DFT results

CrB-type BMn
functional: r2SCAN meta-GGA
average volume per atom: 8.3 Å³/atom
experimental value: BMn (Pnma): volume = 8.59 Å³/atom (300 K, diffraction)

intermetallic BaNiSn3 [I4mm, No. 107]
functional: r2SCAN+rVV10
average volume per atom: 25.2 Å³/atom

Nb2VAl3 [C2/m]
functional: GGA-PBEsol
average volume per atom: 15.6 Å³/atom

δ-Al3Ni2
functional: PET-OMat-S (machine-learned potential)
average volume per atom: 13.8 Å³/atom

SbH [Aem2]
functional: HSE06+D3(BJ)
average volume per atom: 18.4 Å³/atom

Ni4In5Sn3 [P-43m]
functional: HSE06 hybrid DFT
average volume per atom: 19.5 Å³/atom

Hf2ScMn3Ge3 (hafnium scandium manganese germanide) [Amm2, No. 38]
functional: PET-OMat-S (machine-learned potential)
average volume per atom: 16.1 Å³/atom

LaTaO4 [Cmc21], -1.2% biaxial strain in the (010) plane
functional: PET-MAD-S 1.6 (machine-learned potential)
average volume per atom: 13.4 Å³/atom
experimental value: unstrained LaTaO4 (Cmc21): volume = 13.72 Å³/atom (diffraction)

MoSi2-type Ti2Zn
functional: GGA-PBEsol
average volume per atom: 15.7 Å³/atom

BIn3O3 [P63/m, No. 176]
functional: DFT-LDA
average volume per atom: 15.5 Å³/atom

α-AgGaO2
functional: HSE06 hybrid DFT
average volume per atom: 12.0 Å³/atom
experimental value: AgGaO2 (Pna21): volume = 13.59 Å³/atom (293 K, diffraction)

AlSb [F-43m], +0.75% biaxial strain in the (110) plane
functional: AM05
average volume per atom: 29.6 Å³/atom
experimental value: unstrained AlSb (F-43m): volume = 28.86 Å³/atom (diffraction)

Pb2S3SeSn2 [R-3m, No. 166], under uniaxial strain of -4.5% in the [0001] direction
functional: GGA-PBEsol
average volume per atom: 25.0 Å³/atom

Y2TeSe [P4mm]
functional: OFR2
average volume per atom: 25.9 Å³/atom

Mo2SeTe3 [Pm, No. 6], under uniaxial strain of +1.5% in the [100] direction
functional: HSE06+D3(BJ)
average volume per atom: 22.4 Å³/atom

intermetallic SrPt2ZnMg [I-4m2, No. 119]
functional: optPBE-vdW
average volume per atom: 21.2 Å³/atom

NiCuTe (nickel copper telluride) [F-43m, No. 216]
functional: GGA-PBEsol
average volume per atom: 16.1 Å³/atom

NaMgAu2In2 [P-3m1]
functional: HSE06 hybrid DFT
average volume per atom: 21.0 Å³/atom

intermetallic NbRu2In [Fm-3m, No. 225]
functional: DFT-LDA
average volume per atom: 15.5 Å³/atom

La2MnO4 [I4/mmm], at 16 GPa
functional: GGA-PBEsol
average volume per atom: 12.8 Å³/atom

intermetallic Mn2CoIn [F-43m, No. 216], -1% equibiaxial strain in (111)
functional: r2SCAN+rVV10
remark: not the ground state
average volume per atom: 14.2 Å³/atom

intermetallic Ir2Zn3 [R-3m, No. 166]
functional: PET-MAD-S 1.6 (machine-learned potential)
average volume per atom: 13.8 Å³/atom

Al3Bi2GaP2 [R3m, No. 160], +0.75% equibiaxial strain in (0001)
functional: r2SCAN+SOC
average volume per atom: 26.2 Å³/atom

SrCaTi2O6 [R3]
functional: r2SCAN+D3(BJ)-ATM
average volume per atom: 12.5 Å³/atom

Hf3TiP4 (hafnium titanium phosphide) [P3m1, No. 156]
functional: GGA-PBEsol
average volume per atom: 16.9 Å³/atom

CsRb2MgBr5 (cesium rubidium magnesium bromide) [Immm, No. 71], +1.5% equibiaxial strain in (100)
functional: r2SCAN+D3(BJ)
average volume per atom: 37.2 Å³/atom

SrMgPtGe2 (strontium magnesium platinum germanide) [I-4m2, No. 119]
functional: SOGGA11
average volume per atom: 21.4 Å³/atom

Hg2S3TeZn2 [Cm, No. 8]
functional: r2SCAN meta-GGA
average volume per atom: 24.7 Å³/atom

Si2Ge3C [Imm2]
functional: MS-B86bl
average volume per atom: 18.0 Å³/atom

RbK2LaBr6 [R3]
functional: r2SCAN meta-GGA
average volume per atom: 41.8 Å³/atom

CsRbAg2Se2 (cesium rubidium silver selenide) [P4mm, No. 99]
functional: DFT-LDA
average volume per atom: 26.7 Å³/atom

W3Ti [Fm-3m]
functional: EAM (force field)
average volume per atom: 16.3 Å³/atom